Ca2Sc2CAs2 [P-6m2, hexagonal] by DFT-r2SCAN (remark: without LO-TO splitting) => highest zone-center phonon 388 cm-1
1T-PtS2 [P-3m1] by DFT (LDA) (remark: doubtful: it relaxed to a cell whose proportions differ from the given one's by over 8%; without LO-TO splitting) => highest zone-center phonon 348 cm-1 [experimental value: PtS2 (P-3m1): highest zone-centre phonon = 343 cm⁻¹ (film, Raman)]
gamma-GaSe, (0001) plane strained biaxially by +2.4%, remaining dimensions unchanged by PET-OMAD-S+D3(BJ) (machine-learned potential) (remark: without LO-TO splitting) => highest zone-center phonon 296 cm-1 [experimental value: unstrained GaSe (γ, R3m): highest zone-centre phonon = 307.4 cm⁻¹ (single crystal, 298 K, A1 mode, Raman scattering)]
ScPb2TaO6 [Amm2, orthorhombic], +1% [001] uniaxial strain by DFT-PBEsol (remark: without LO-TO splitting) => highest zone-center phonon 744 cm-1 [experimental value: unstrained ScPb2TaO6 (Fm-3m): highest zone-centre phonon = 823 cm⁻¹ (single crystal, Raman scattering)]
GeSi5C5Sn [R3], -1% biaxial strain in the (0001) plane by DFT-PBE (remark: without LO-TO splitting) => highest zone-center phonon 795 cm-1
ordered NbAs0.5P0.5 [Imm2, orthorhombic], under biaxial strain of -1% in the (001) plane by DFT-PBE (remark: without LO-TO splitting) => highest zone-center phonon 372 cm-1
RuNi [Pm-3m] by DFT-PBE (remark: without LO-TO splitting) => highest zone-center phonon 225 cm-1
α-LiAlO2 [R-3m, rhombohedral], uniaxial strain ∥ [0001]: -1.5%, transverse dimensions constant by DFT-PBE (remark: without LO-TO splitting) => highest zone-center phonon 706 cm-1
ε-InSe, under biaxial strain of -2% in the (0001) plane by PET-OMAD-S+D3(BJ) (machine-learned potential) (remark: without LO-TO splitting) => highest zone-center phonon 239 cm-1 [experimental value: unstrained InSe (P-6m2): highest zone-centre phonon = 226 cm⁻¹ (Raman scattering)]
cubic VC, under 12 GPa by DFT-r2SCAN (remark: without LO-TO splitting) => highest zone-center phonon 570 cm-1
Cr3GaO [Pm-3m, cubic], under 15 GPa by DFT-PBEsol (remark: without LO-TO splitting) => highest zone-center phonon 590 cm-1
Cu2FeSe3 [P-6m2, hexagonal] by MACE-MPA-0 (machine-learned potential) (remark: not the ground state; without LO-TO splitting) => highest zone-center phonon 241 cm-1
hcp Cu, under biaxial strain of -1.6% in the (0001) plane by SevenNet-0 (machine-learned potential) (remark: without LO-TO splitting) => highest zone-center phonon 235 cm-1
La2ScAlO6 [R-3, rhombohedral] by DFT-PBEsol (remark: without LO-TO splitting) => highest zone-center phonon 720 cm-1
Hf2SnO6 [P-3m1, trigonal], under 7.5 GPa by DFT-PBEsol (remark: without LO-TO splitting) => highest zone-center phonon 616 cm-1
CsNbSe3 [Pm-3m, cubic] by vdW-DF-cx (remark: without LO-TO splitting) => highest zone-center phonon 192 cm-1